Computed values

| Crystal | Symmetry | Case | Theory | V/N [Å³/atom] | experimental value |
|---|---|---|---|---|---|
| C12H8O2S | C2/c | at 1 GPa | r²SCAN+D3(BJ) | 10 | C12H8O2S (C2/c) at ambient pressure: volume 10.61 Å³/atom (173 K, diffraction) |
| orthorhombic Sc2CuGa2 | Amm2, #38 | - | MACE-MPA-0 (machine-learned potential) | 18 | - |
| orthorhombic Na2HgSnS2Te2 | Fmm2, #42 | uniaxial strain ∥ [001]: +0.5% | PET-MAD-S 1.6 (machine-learned potential) | 32 | - |
| trigonal Ge2Sb2Se5 | P-3m1, #164 | - | rev-vdW-DF2 | 25 | - |
| orthorhombic TaNbRu2Co2 | Imm2, #44 | - | PET-OMat-S (machine-learned potential) | 14 | - |
| trigonal RuCo3Ni4Ge4 | P3m1, #156 | - | PET-OMat-S (machine-learned potential) | 12 | - |
| tetragonal Al2PAs | P-4m2, #115 | - | r²SCAN | 22 | - |
| orthorhombic C2HCl5 | Pnma, #62 | at 1 GPa | HSE06+D3 | 20 | - |
| triclinic C4H12Br6O4Ta2 | P-1, #2 | - | r²SCAN+D3(BJ) | 15 | volume 14.38 Å³/atom (100 K, diffraction) |
| HfRh4In2Si | P4/mmm | +1% biaxial strain in the (001) plane | PBEsol | 16 | - |
| orthorhombic Zr2NbRh2 | Immm, #71 | - | BEEF-vdW | 19 | - |
| Al3NAs2 | P-3m1 | - | PBEsol | 15 | - |
| cubic Cr6WSi | Pm-3, #200 | - | r²SCAN+rVV10 | 12 | - |
| tetragonal MoPt7 | I4/mmm, #139 | - | r²SCAN | 15 | - |
| LaNiO2 | P4/mmm | at 10 GPa | HSE06 | 12 | - |
| orthorhombic tantalum pentoxide | Pnma, #62 | - | r²SCAN | 14 | Ta2O5 (Pmmm): volume 12.73 Å³/atom (diffraction) |
| monoclinic LiMnI4 | P2/m, #10 | - | rev-vdW-DF2 | 31 | - |
| Hf6PtSn | P-3 | +3% biaxial strain in the (0001) plane | PET-OMat-S (machine-learned potential) | 21 | - |
| YAuOS | Cmme | - | r²SCAN | 18 | - |
| trigonal W2Sn3S6Se4 | P3m1, #156 | - | r²SCAN+rVV10 | 22 | - |
| orthorhombic Nb3B4 | Immm, #71 | - | vdW-DF | 11 | volume 10.97 Å³/atom (diffraction) |
| tetragonal GeBi2S4 | I-4m2, #119 | - | LDA | 23 | - |
| cubic Pb2AlNbO6 | Fm-3m, #225 | - | HSE06 | 12 | - |
| orthorhombic HfPSe | Immm, #71 | - | PET-OMat-S (machine-learned potential) | 19 | - |